Computed values

Compound	Symmetry	Theory	Result	experimental value
Ba₃GeS₅	Pnma	DFT-PBEsol	a 11.864 Å; cell parameter along the b axis 9.502 Å; c-axis length 8.519 Å	a = 12.053, b = 9.55, c = 8.598 Å (296 K, diffraction, on the paper's own axes)
stibnite (diantimony trisulfide)	-	DFT-PBEsol	a 11.289 Å; cell parameter along the b axis 3.830 Å; c-axis length 10.924 Å	a = 11.311, b = 3.836, c = 11.229 Å (diffraction, on the paper's own axes)
matlockite-type bismuth(III) oxyiodide	-	DFT-r2SCAN	a 4.007 Å; c-axis length 9.611 Å	a = 3.999, c = 9.167 Å (powder XRD)
c-Zr3N4	I-43d	DFT-PBE	a 6.782 Å	a = 6.74 Å (cubic (c-Zr3N4))
mullite-type Bi₂Fe₄O₉	-	DFT-r2SCAN	a 8.012 Å; cell parameter along the b axis 8.450 Å; c-axis length 6.006 Å	a = 7.905, b = 8.428, c = 6.005 Å (diffraction, on the paper's own axes)
Yb2Ni12P7	P-6	DFT-r2SCAN	a 8.985 Å; c-axis length 3.629 Å	a = 9.051, c = 3.658 Å (diffraction)
alpha-manganese(II) molybdate	C2/m	DFT-HSE06	a 10.529 Å; cell parameter along the b axis 9.563 Å; c-axis length 7.157 Å; unit cell parameter beta 105.78 deg	a = 10.469, b = 9.516, c = 7.143 Å (single crystal, single-crystal X-ray diffraction, on the paper's own axes)
cubic elpasolite Cs₂KMnF₆	-	rVV10	a 9.040 Å	a = 9.067 Å (single crystal, single-crystal X-ray diffraction)
Na₂WO₄ (sodium wolframate)	Fd3̄m	rev-vdW-DF2	a 9.141 Å	a = 9.108 Å (spinel)
B2 TiRu	Pm-3m	DFT (LDA)	a 3.021 Å	a = 3.06 Å (CsCl type)
Zn₂MoO₄(SeO₃)	P2₁	LAK	a 5.181 Å; cell parameter along the b axis 8.370 Å; c-axis length 7.287 Å; unit cell parameter beta 98.50 deg	-
MnB₄ (manganese tetraboride)	P2₁/c	DFT-PBE	a 5.434 Å; cell parameter along the b axis 5.352 Å; c-axis length 5.467 Å; unit cell parameter beta 114.77 deg	a = 5.896, b = 5.367, c = 5.503 Å (monoclinic, P2_1/c setting, powder XRD, on the paper's own axes)
CsCl-type caesium auride	Pm3̄m	vdW-DF2	a 4.452 Å	a = 4.263 Å (X-ray diffraction)
crocoite (lead(II) chromate)	-	vdW-DF-cx	a 6.772 Å; cell parameter along the b axis 7.420 Å; c-axis length 8.710 Å; unit cell parameter beta 127.21 deg	b = 7.438 Å (single crystal, single-crystal X-ray diffraction, on the paper's own axes)
K₄Si₂₃	Pm3̄n	optB88-vdW	a 10.342 Å	a = 10.275 Å (clathrate I)
RbPb₂Br₅	I4/mcm	DFT-PBEsol	a 8.342 Å; c-axis length 14.637 Å	a = 8.445, c = 14.593 Å (tetragonal (NH4)Pb2Br5 type, 300 K, synchrotron X-ray powder diffraction)